Formula; Symmetry; System; Functional; Result; measured
Hf1 Se1 Te1; P3m1; -; PBE+D3(BJ); N(E) within ~0.4 eV of EF 0.231 states/eV per atom; -
PtAu4; R-3m; Pb substituting for Pt, 1 in 7; rev-vdW-DF2; N(E) within ~0.4 eV of EF 0.359 states/eV per atom; -
Co; Fm-3m; -; TPSS; "N(E) within ~0.4 eV of EF 1.059 states/eV per atom; spin polarization near EF -69.98 %; largest atomic spin magnetic moment 1.621 μ_B"; Co (cubic close-packed (fcc), nanocrystalline, Fm-3m): ordered moment 1.8 μB (film, 21.6 nm, for Co, 300 K, SQUID magnetometry)
Ge1 Si1 Sn1; P3m1; V_Si[0] center (next to 3 Ge and 1 Sn), 24-atom cell; MS2; N(E) within ~0.4 eV of EF 0.139 states/eV per atom; -
tantalum(IV) carbide; P3m1; Ta_i[0] center, 30-atom cell; PBE; N(E) within ~0.4 eV of EF 0.382 states/eV per atom; -
C1 Ta1 V1; P-3m1; -; PBE; N(E) within ~0.4 eV of EF 0.473 states/eV per atom; -
S2 Se2 Sn1 Zr1; -; Cl_Se center in a sheet, 12.5% Cl; PBE; N(E) within ~0.4 eV of EF 0.126 states/eV per atom; -
Ge4 Hf1 Ni4 Pd2 V1; I4mm; -; PBEsol; "N(E) within ~0.4 eV of EF 0.846 states/eV per atom; HfPdNi2Ge2–VPdNi2Ge2 mixing energy (P4mm endmembers as reference) 8.703 meV per atom"; -
S2 Se1 Te1 V2; P3m1; Vac_V[0] center (next to 6 S), 36-atom cell; LDA; "N(E) within ~0.4 eV of EF 0.617 states/eV per atom; spin polarization near EF -14.09 %; cell spin magnetic moment 6.975 μ_B; largest atomic spin magnetic moment 0.786 μ_B"; -
Mo1 S3 Se1 Ta1; P3m1; -; r2SCAN+rVV10; N(E) within ~0.4 eV of EF 0.360 states/eV per atom; -
Ga1 In1 Li3; R3m; In_Ga[0] center, 35-atom cell; vdW-DF-C09; N(E) within ~0.4 eV of EF 0.191 states/eV per atom; -
rutile vanadium(IV) oxide; P42/mnm; Ta_V center, 1 in 8; r2SCAN; "N(E) within ~0.4 eV of EF 0.384 states/eV per atom; spin polarization near EF 99.69 %; cell spin magnetic moment 8 μ_B; largest atomic spin magnetic moment 1.308 μ_B"; -